Within revTPSS, Al6FeLa2Ru in P4/mmm, No. 123 (periodic 1/1 multilayer) (remark: doubtful: it includes the strain energy of another functional's geometry) is found to have a formation energy of -0.4 eV per atom.
PdPtTe2 in P-6m2, No. 187 (periodic 2/2 multilayer) was studied in r2SCAN, where its formation energy equals -0.3 eV per atom.
Within r2SCAN, Au2ScTi in Pmm2, No. 25 (periodic 3/3 multilayer) (remark: doubtful) is found to have a formation energy of -0.7 eV per atom.
IrCd4 in Ccce was studied in WC (remark: doubtful: it includes the strain energy of another functional's geometry), where its formation energy equals 0.2 eV per atom.
Within SevenNet-0 (machine-learned potential), BaGe2PtRu in I-4m2, No. 119 is found to have a formation energy of -0.7 eV per atom.
Within RPA@r²SCAN, Pd2AgSn in Fm-3m is found to have a formation energy of -0.5 eV per atom.
Ir10TaTi in Pmmm, No. 47 (periodic 1/1 multilayer) was studied in SevenNet-0 (machine-learned potential), where its formation energy equals -0.5 eV per atom.
Ni2TeSe3S3 in P31m (1 + 1 superlattice) was studied in r2SCAN (remark: doubtful: it includes the strain energy of another functional's geometry), where its formation energy equals -0.1 eV per atom.
Zr3Ta3Ir2 in R32 was studied in PBEsol, where its formation energy equals -0.4 eV per atom.
AsGa2In2PSb2 in P2, No. 3 (periodic 2/2 multilayer) was studied in PBEsol, where its formation energy equals -0.1 eV per atom.
Al6BiSbTe4 in P4/mmm, No. 123 (periodic 1/1 multilayer) was studied in PET-OMAD-S (machine-learned potential), where its formation energy equals -0.1 eV per atom.
Within PET-OMAD-S (machine-learned potential), BaSi2 in P6/mmm is found to have a formation energy of -0.4 eV per atom. In the lab, BaSi2 (Pnma) shows a formation enthalpy of -140 kJ/mol, or -0.484 eV/atom (powder, Knudsen effusion vapour pressures).